Calculated properties

In the lab, CuInS2 (I-42d) shows a band gap of 1.53 eV (chalcopyrite, 300 K). According to an optimally tuned hybrid with spin-orbit coupling, roquesite (copper indium disulfide) has a theoretical band gap of 1.3 eV.

In experiments on Sm2Ti2O7 (Fd-3m), the band gap is 3.5 eV. At the HSE06 level, Sm2Ti2O7 [P21] (remark: 4f levels left out) shows a theoretical band gap of 4.6 eV.

According to HSE06+D3, LaBiO4 [P2/c] has a theoretical band gap of 2.6 eV.

According to HSE06, K3SrCaY3Mn4O16 [P21/m] has a theoretical band gap of 2.2 eV.

When ZnO (phase not stated) is measured, the band gap is 3.4 eV (bulk, experimental value). At the HSE06 level, zinc(II) oxide (ZnO) [No. 157] shows a theoretical band gap of 2.4 eV.

Experimentally, Lu3Ga5O12 (Ia-3d) has an optical gap of 5.53 eV (295 K, absorption onset). At the HSE06 level, Lu3Ga5O12 [Ia-3d] shows a theoretical band gap of 5.2 eV.

At the r2SCAN level, NbPd [P4/mmm] shows a theoretical band gap of 0.0 eV.

According to HSE06, Se6S [No. 5] has a theoretical band gap of 2.6 eV.

In experiments on La2Mo3O12 (crystalline La2Mo3O12 with isolated MoO4 tetrahedra, C2/c), the band gap is 3.6 eV (powder, diffuse reflectance). At the HSE06 level, lanthanum(III) molybdate (La2Mo3O12) [No. 113] shows a theoretical band gap of 5.2 eV.

According to r2SCAN, Cs5Ge3 [No. 38] has a theoretical band gap of 0.0 eV.

According to HSE06, SnIr2Te2S [Pm] has a theoretical band gap of 0.5 eV.

According to an optimally tuned hybrid with spin-orbit coupling, CdBe4Te5 [No. 4] has a theoretical band gap of 2.9 eV.

According to r2SCAN, Zr6Ti12TaSbO40 [No. 3] has a theoretical band gap of 1.5 eV.

According to HSE06, VFeBi [No. 216] has a theoretical band gap of 0.0 eV.

At the PBEsol level, BaTi30Mo6N39 [No. 162] shows a theoretical band gap of 0.0 eV.

According to HSE06, Cu2Al2Te3Se [No. 5] has a theoretical band gap of 2.1 eV.

At the r2SCAN level, Zr2MoCN [No. 51] shows a theoretical band gap of 0.0 eV.

Measurements on As4O6 (monoclinic, P21/c) find a band gap of 4.0 eV. At the G0W0 with spin-orbit coupling level, As4O6 [I-43m] shows a theoretical band gap of 5.8 eV.

According to G0W0 with spin-orbit coupling, Na2HfTe3 [No. 15] has a theoretical band gap of 1.7 eV.

According to HSE06, La12BiNb3O28 [No. 6] has a theoretical band gap of 3.8 eV.

At the HSE06 level, YHfTaO6 [No. 33] shows a theoretical band gap of 6.0 eV.

At the HSE06 level, In20Sn3N24 [No. 157] shows a theoretical band gap of 0.5 eV.

At the r2SCAN level, FeRuSi2 [No. 225] shows a theoretical band gap of 0.0 eV.

At the HSE06 level, KCa2Ta3O10 [No. 4] shows a theoretical band gap of 4.2 eV.

According to HSE06, ordered In0.8Al0.2As [No. 82] has a theoretical band gap of 0.8 eV.

According to DD-r²SCANH with spin-orbit coupling, GaAl5P6 [P31m] has a theoretical band gap of 2.7 eV.

According to HSE06, LaPtAu [No. 51] has a theoretical band gap of 0.0 eV.

At the HSEsol level, Mg8AlTe6Se3 [P1] shows a theoretical band gap of 1.2 eV.

At the r²SCAN+rVV10 level, SrY2Al2Ge2Te3 [No. 160] shows a theoretical band gap of 0.0 eV.

At the HSEsol level, strontium dioxide (SrO2) [No. 15] shows a theoretical band gap of 5.3 eV.

At the HSE06 level, Ba4Pd2TiO8 [Immm] shows a theoretical band gap of 1.7 eV.

At the HSE06 level, NH4C2HO4N6 [No. 14] shows a theoretical band gap of 3.3 eV.